derived from diffusion Monte Carlo on cohesion (with LDA's fixed nodes) and from the RPA on formation and cohesion (on r²SCAN's orbitals) predicts that Al₂SiTe in I4̄2d has a RPA underestimation of the cohesive energy of 0.18 eV atom⁻¹.

HSEsol predicts that Bi₂In₂Te₅ in P3̄m1 has a cell volume per atom of 31.4 A^3/atom.

r²SCAN gives the (201̄) facet of Y₂GaSn in P2₁/m an E_surf of 1.13 J/m².

r²SCAN predicts that ZrRh₃Ge₂ in P2₁/m has a ΔEf of -0.79 eV atom⁻¹.

r²SCAN predicts that Sr₃Hf₂O₇ in Ccce has a calculated energy gap of 4.81 eV.

GGA-PBEsol gives the (010) facet of Ba₄In₆O₁₃ in Iba2 an E_surf of 0.97 J/m².

r²SCAN gives CoRh2 in Cm a K0 of 242 GPa.

r²SCAN+rVV10 gives Li₂Si₂O₅ (lithium disilicate) in Ccc2 a net magnetization of 0.00 μB/atom.

GGA-PBEsol gives LaAg₂Si₂ in I4/mmm a net magnetization of 0.00 μB/atom.

When Ca[B(OH)4]2·2H2O (P2/c) is measured, the volume is 8.27 Å³/atom (diffraction). the RPA on the volume (on r²SCAN's orbitals) predicts that Ca[B(OH)₄]₂·2H₂O in P2/c has a V0 (RPA) of 8.18 A^3/atom.

r²SCAN predicts that DyPdIn in P-62m has a ΔEf of -0.91 eV atom⁻¹.

r²SCANh gives Sr₂FeH₆ in Fm3̄m a cell volume per atom of 11.2 A^3/atom.

r²SCAN predicts that Sm₂O₂Se in P3̄m1 has a ΔEf of -3.37 eV atom⁻¹.

HSE gives LaSb3Te6 in P21/m a calculated Eg (direct) of 0.89 eV.

r²SCAN predicts that the (100) facet of LiCaAs in Pnma has an E_surf of 0.89 J/m².

r²SCAN predicts that CaHfGeO5 in C2/c has a net magnetization of 0.00 μB/atom.

evGW0 from r²SCAN predicts that Ga₂SiTe in I4̄2d has an Eg^dir (evGW₀) of 1.76 eV.

r²SCAN gives Hf₂P in I4/mcm a K0 of 154 GPa.

r²SCAN+DMFT at 600 K with U = 4.8 eV gives Mg₂RuO₄ in P4₁22 (u: 4.8, double counting: following, bands: r2scan, kelvin: 600) a minimum of the magnetic-ion character at the VBM and at the CBM (DMFT, 0 if gapless or if the gap is set by a wide band) of 76 %.

GGA-PBEsol predicts that β-Ti₃Au has a net magnetization of 0.00 μB/atom.

r²SCAN gives half-Heusler VRuSb in F4̄3m a cell volume per atom of 18.1 A^3/atom.

PBEsol+DMFT at 600 K with a fixed double counting, paramagnetic predicts that Mn4FeAl5 in P4/mmm has a band gap of the paramagnetic state from DMFT of 0.0 eV, a largest instantaneous local magnetic moment along one axis from DMFT of 2.98 Bohr magnetons and a long-time local moment from DMFT of 2.58 Bohr magnetons.

DD-RSH-CAM with spin-orbit coupling predicts that GeSi₂Se₆ in C2/c has a calculated excess of the smallest direct bandgap over the fundamental bandgap at the DD-RSH-CAM level of 0.00 eV.

r²SCAN predicts that the (103) facet of HfVW in Imma has an E_surf of 2.68 J/m².